Calculated properties

crystal  space group  case  theory  remark  calculated band gap [eV]  measured
Sc2Ti2O7  C2/m  -  PBE0  -  6.27  -
La₂C₃N₆  R3̄c, no. 167  -  hybrid DFT (HSE06)  -  4.94  -
AgTe₃  Im3̄m, no. 229  -  DFT (r2SCAN)  -  0.00  AgTe3 (phase not stated): band gap 0 eV (a metal, no gap)
CuSbP2Se6  R-3  -  r²SCAN+rVV10  -  1.19  -
Mg8ZnN6  P63/mcm  -  hybrid DFT (HSE06)  -  2.18  -
GaZn₃Y  I4mm, no. 107  -  DFT (r2SCAN)  -  0.00  -
Sn₃SrSe₄  P4/mmm, no. 123  spin polarization neglected  optB86b-vdW  -  0.00  -
GaInBa₂O₅  Imma, no. 74  -  DD-RSH-CAM with spin-orbit coupling  -  4.12  -
avicennite (Tl₂O₃)  -  -  hybrid DFT (HSE06)  -  0.26  band gap 1.4 eV
HfSiAs  P4/nmm, no. 129  -  r²SCAN+rVV10  -  0.00  -
Ba7Mo4O19  C2/m  -  hybrid DFT (HSE06)  -  3.62  -
AlZn₂CuSe₄  I4̄2m, no. 121  -  r²SCANh  -  2.19  -
M'-type TaDyO₄  -  -  r²SCAN0  4f levels left out  6.87  -
SnNi₄  Imma, no. 74  -  DFT (r2SCAN)  -  0.00  -
InCu₂S₃  Fdd2, no. 43  -  hybrid DFT (HSE06)  -  0.00  -
NbCu₂AgSe₄  P4̄2m, no. 111  -  hybrid DFT (HSE06)  -  2.06  -
MoSc₂O₆  P321, no. 150  -  an optimally tuned hybrid with spin-orbit coupling  -  3.90  -
BaH₂O  P4/nmm, no. 129  -  DD-r²SCANH with spin-orbit coupling  -  5.08  -
Al₄FeMn₃  P4/mmm, no. 123  -  DFT (r2SCAN)  -  0.00  -
Ga₃NiHf₂  Cm, no. 8  -  DFT (r2SCAN)  -  0.00  -
AuBiSe  Pca2₁, no. 29  -  hybrid DFT (HSE06)  -  0.44  -
FeSi-type RuSi  P213  -  evGW0  -  0.48  band gap 0.26 eV (electrical transport)
ZrCuSiAs-type ZnLaAsO  P4/nmm, no. 129  -  DD-RSH-CAM with spin-orbit coupling  -  1.46  band gap 1.5 eV (tetragonal ZrCuSiAs-type, quoted from earlier work)
GaLa₄LiO₈  Cmmm, no. 65  -  hybrid DFT (HSE06)  -  3.56  -